{"formula": "rock salt magnesium selenide", "sg": "Fm-3m", "measured": "MgSe (zinc blende, F-43m): band gap = 4.05 eV (300 K)", "xc": "HSE06", "calculated widest gap in the density of states around E_F [eV]": 2.671, "calculated electronic gap between occupied and empty levels [eV]": 2.671}
{"formula": "Cs2ClBr", "sg": "P4/mmm", "case": "neutral Cl-on-Br antisite, 32-atom cell", "xc": "r2SCAN", "calculated widest gap in the density of states around E_F [eV]": 5.424, "calculated electronic gap between occupied and empty levels [eV]": 5.424}
{"formula": "GaAlN2", "sg": "R-3m", "case": "neutral N interstitial, 32-atom cell", "xc": "PBE", "calculated widest gap in the density of states around E_F [eV]": 1.479, "calculated electronic gap between occupied and empty levels [eV]": 0.000}
{"formula": "S5SeZn6", "sg": "P3m1", "xc": "r²SCAN+D3(BJ)", "calculated widest gap in the density of states around E_F [eV]": 2.227, "calculated electronic gap between occupied and empty levels [eV]": 2.227}
{"formula": "ScAlO3", "sg": "R3c", "xc": "RPBE", "calculated widest gap in the density of states around E_F [eV]": 4.745, "calculated electronic gap between occupied and empty levels [eV]": 4.745}
{"formula": "alpha-quartz SiO2", "sg": "P3121", "case": "neutral Li interstitial, 27-atom cell", "measured": "undoped SiO2 (α-quartz, P3121): band gap = 8.9 eV", "xc": "PBEsol", "calculated widest gap in the density of states around E_F [eV]": 5.348, "calculated electronic gap between occupied and empty levels [eV]": 0.000}
{"formula": "lanthanum dititanate pyrochlore", "case": "point defect Al_Ti, 1 out of 8", "measured": "undoped La2Ti2O7 (monoclinic perovskite, P21): band gap = 3.8 eV", "xc": "PBEsol", "remark": "doubtful: the moment doesn't fit the electron count, so bands are partly filled on this k-mesh", "calculated widest gap in the density of states around E_F [eV]": 2.947, "calculated electronic gap between occupied and empty levels [eV]": 0.000}
{"formula": "Ga3InSSe3", "sg": "P3m1", "xc": "PBE0", "calculated widest gap in the density of states around E_F [eV]": 2.095, "calculated electronic gap between occupied and empty levels [eV]": 2.095}
{"formula": "Cd3S2Se", "sg": "P3m1", "xc": "HSE06@PBE", "calculated widest gap in the density of states around E_F [eV]": 1.463, "calculated electronic gap between occupied and empty levels [eV]": 1.463}
{"formula": "Hg2Zn3S5 (mercury zinc sulfide)", "sg": "Cm", "case": "neutral point defect v_S (site 2 of 5), supercell of 30 atoms", "xc": "PBE0@PBE", "calculated widest gap in the density of states around E_F [eV]": 2.105, "calculated electronic gap between occupied and empty levels [eV]": 2.105}
{"formula": "gallium selenide", "case": "isolated sheet", "xc": "LDA", "calculated widest gap in the density of states around E_F [eV]": 2.057, "calculated electronic gap between occupied and empty levels [eV]": 2.057}
{"formula": "Al4As3Sb", "sg": "Cm", "case": "with +1.2% equibiaxial strain parallel to (10-10) in the ordered crystal's frame", "xc": "HSE06", "calculated widest gap in the density of states around E_F [eV]": 1.170, "calculated electronic gap between occupied and empty levels [eV]": 1.170}
{"formula": "sodium lanthanum oxide", "sg": "I4_1/amd", "case": "point defect Cd_Na, 1 out of 8", "xc": "B3LYP", "calculated widest gap in the density of states around E_F [eV]": 2.443, "calculated electronic gap between occupied and empty levels [eV]": 0.000}
{"formula": "calcite-type aluminum orthoborate", "xc": "mBJ", "calculated widest gap in the density of states around E_F [eV]": 8.294, "calculated electronic gap between occupied and empty levels [eV]": 8.294}
{"formula": "MgZn2O3 (magnesium zinc oxide)", "sg": "Cm", "case": "point defect Cu_Mg (site 1 of 2), 1 out of 6", "measured": "MgZn2O3 (alloy, P63mc): band gap = 3.99 eV (film, optical transmission)", "xc": "PBEsol", "calculated widest gap in the density of states around E_F [eV]": 0.663, "calculated electronic gap between occupied and empty levels [eV]": 0.000}
{"formula": "MgZn4Te5 (magnesium zinc telluride)", "sg": "Cm", "case": "neutral point defect v_Te (site 4 of 5), supercell of 30 atoms", "xc": "PBEsol", "calculated widest gap in the density of states around E_F [eV]": 1.385, "calculated electronic gap between occupied and empty levels [eV]": 1.385}